{"compound": "Au2ZnSiS4", "space_group": "Pmn21", "method": "vdW-DF-cx", "remark": "doubtful: it includes the strain energy of another functional's geometry", "energy of formation [eV/atom]": -0.39}
{"compound": "La2O3 (lanthanum oxide)", "space_group": "R-3c", "method": "WC", "remark": "doubtful: it includes the strain energy of another functional's geometry", "energy relative to the P-3m1 structure [meV/atom]": 54.50}
{"compound": "TaAlRu4 intermetallic", "space_group": "F-43m", "method": "HISS", "remark": "without LO-TO splitting", "top optical phonon [cm-1]": 352}
{"compound": "ClLiO2", "space_group": "Cmcm", "method": "r²SCAN", "mean electronic relative permittivity": 2.555, "long-wavelength refractive index (mean over directions)": 1.598}
{"compound": "Nb3Zn intermetallic", "space_group": "Pm-3n", "method": "r²SCAN", "density of states within about 0.2 eV of the Fermi level [states/eV per atom]": 1.241}
{"compound": "Ba2C3 (barium carbide)", "space_group": "Pnnm", "method": "MACE-MPA-0+D3(BJ) (machine-learned potential)", "remark": "doubtful: it relaxed to a cell whose proportions differ from the given one's by over 8%", "lowest optical phonon at the zone centre (negative if imaginary) [cm⁻¹]": 63.62}
{"compound": "C", "space_group": "Fd-3m", "system": "+3% shear strain between [110] and [001]", "experimental value": "unstrained C (diamond, Fd-3m): thermal conductivity = 2000 W/(m K) (293 K)", "method": "r²SCAN", "lowest optical phonon at the zone centre (negative if imaginary) [cm⁻¹]": 1282, "mean lattice thermal conductivity at 300 K [W/(m K)]": 2295, "mean lattice thermal conductivity at 300 K with a single isotope of each element [W/(m K)]": 3281}
{"compound": "ZnCdHfO4 (zinc cadmium hafnium oxide)", "space_group": "Amm2", "method": "LDA", "mean electron mass [m_e]": 0.27}
{"compound": "ordered ScSb0.5As0.5", "space_group": "R-3m", "method": "r²SCAN", "bulk modulus [GPa]": 80}
{"compound": "GaAl2N3 (gallium aluminum nitride)", "space_group": "I4/mmm", "system": "-1.6% biaxial strain in the (001) plane", "experimental value": "GaAl2N3 (alloy, P63mc): band gap = 4.87 eV (film, optical transmittance and reflectance)", "method": "r²SCAN", "calculated band gap [eV]": 3.25}
{"compound": "Sr2YSbO6", "space_group": "C2/m", "experimental value": "Sr2YSbO6 (tetragonal): static permittivity = 10.9 (at 1 MHz)", "method": "GGA-PBEsol", "static permittivity": 19.5}
{"compound": "AlAs4GaMgSn", "space_group": "I-4", "system": "at 1 GPa", "method": "HISS", "remark": "without LO-TO splitting", "top optical phonon [cm-1]": 353}
{"compound": "Al2SSeTe", "space_group": "Cc", "method": "SevenNet-l3i5 (machine-learned potential)", "energy of formation [eV/atom]": -0.81}
{"compound": "GeSn3O8", "space_group": "C2/m", "method": "r²SCAN", "density [g/cm³]": 6.756, "mean distance to the nearest neighbour [Å]": 1.964, "lattice constant a [Å]": 9.300, "lattice constant b [Å]": 6.260, "lattice constant c [Å]": 4.701, "β of the conventional cell [°]": 90.24}
{"compound": "Pb4SSe2Te", "space_group": "P4/mmm", "method": "GFN1-xTB (tight binding)", "elastic constant C44 [GPa]": 10.98, "Poisson's ratio (Hill average)": 0.315, "longitudinal speed of sound in a polycrystal [km/s]": 4.149, "transverse speed of sound in a polycrystal [km/s]": 2.155, "elastic Debye temperature [K]": 241.2}
{"compound": "L21 AlRu2Ta", "method": "PET-OMAD-S (machine-learned potential)", "volume [Å³/atom]": 14.3}